DFT results

AgBiF4 (space group Pmn21) | GGA-PBEsol | heat of formation: -1.9 eV atom⁻¹
FeO4Sb (space group I41md), -1.2% biaxial strain in the (001) plane | HSE03 | calculated VBM–CBM gap: 2.6 eV
KN5O2Si (space group P21/c) | GGA-PBEsol (remark: without LO-TO splitting) | highest phonon wavenumber at q = 0 (without LO–TO splitting): 1463 cm⁻¹
C9SeSr9Te2 (space group P-62m), on the lattice of Ca9Te2SeC9 | HSE | calculated VBM–CBM gap: 1.6 eV
CaLaTe4Y2 (space group Imma), Imma order with 62% unlike pairs | SCAN | calculated VBM–CBM gap: 0.0 eV
Ge4Si (space group R-3m) | GGA-PBEsol | volume: 22 Å³ per atom
CoCu4Ag4 (space group I4/mmm) | PET-OMat-S (machine-learned potential) (remark: not the ground state) | K0: 110 GPa
CoNiPtSi3 (space group Pmm2) | GGA-PBEsol | a-axis length: 3.741 Å | b-axis lattice constant: 3.782 Å | c-axis length: 5.687 Å | density ρ: 8.193 g/cm3 | average distance from each atom to its closest neighbor: 2.318 Å
AlMo4Ti (space group C2/m), +0.75% uniaxial strain along [001] | EAM (force field) | strain energy: 0.607 meV atom⁻¹ | uniaxial stress (+ tensile, − compressive): 1.606 GPa
CuNi5 (space group P-6m2), +1.5% biaxial strain in the (0001) plane | SevenNet-l3i5 (machine-learned potential) | strain energy: 5.170 meV atom⁻¹ | mean in-plane stress σ∥ (positive = tensile): 4.888 GPa
Cd3Mg3S4Se2 (space group P3m1), +3% biaxial strain in the (0001) plane | GGA-PBEsol | volume: 26 Å³ per atom
Sn3SiO8 (space group I-42m), on the lattice of Zr3SiO8 | AM05 | effective mass of electrons: 0.17 m₀
GeSc6Se2Te3 (space group C2/m) | HSE | volume: 23 Å³ per atom
CaSbAsO6 (space group P312) | MACE-MPA-0 (machine-learned potential) | elastic stiffness c44: 42.86 GPa | ν_VRH: 0.278 | longitudinal wave speed cL in a polycrystal: 6.230 km s⁻¹ | transverse sound velocity vt of the polycrystalline aggregate: 3.455 km s⁻¹ | θD^el: 488.5 K
tetragonal KNbO3 | RPA@r²SCAN | heat of formation: -2.7 eV atom⁻¹; vs lab value: KNbO3 (orthorhombic perovskite, Amm2): formation enthalpy = -1336 kJ/mol (powder, 298 K, oxide melt solution calorimetry with thermochemical cycle)
Au5SiZn4 (space group P4/mmm) | HSE | calculated VBM–CBM gap: 0.0 eV
Mo3V4 (space group I4/mmm) | GGA-PBEsol | calculated VBM–CBM gap: 0.0 eV
Al4GaN8Sc3 (space group Cm) | MACE-MPA-0+D3(BJ) (machine-learned potential) | K0: 164 GPa
N (space group P63/mmc), +2% biaxial strain in the (0001) plane | r²SCAN+D3(BJ) (remark: doubtful: two programs disagree under rev-vdW-DF2) | harmonic mean of the directional hole effective masses: 2.968 m₀
HfN4Ti2V (space group Cm) | r²SCAN | volume: 10 Å³ per atom
GeO3Zn (space group R-3c) | PBE0 | calculated VBM–CBM gap: 4.5 eV
chalcopyrite-type CuN2P | vdW-DF2 | elastic stiffness c33: 291.1 GPa | elastic stiffness c44: 125.3 GPa | ν_VRH: 0.273 | longitudinal wave speed cL in a polycrystal: 7.777 km s⁻¹ | transverse sound velocity vt of the polycrystalline aggregate: 4.345 km s⁻¹ | θD^el: 661.2 K
Ga4IrPtSr2 (space group Amm2) | PET-MAD-S 1.6 (machine-learned potential) | lowest zone-center optical phonon frequency (negative if imaginary): 61.23 cm⁻¹
Al3CoPtRh3 (space group P4mm) | LDA | volume: 13 Å³ per atom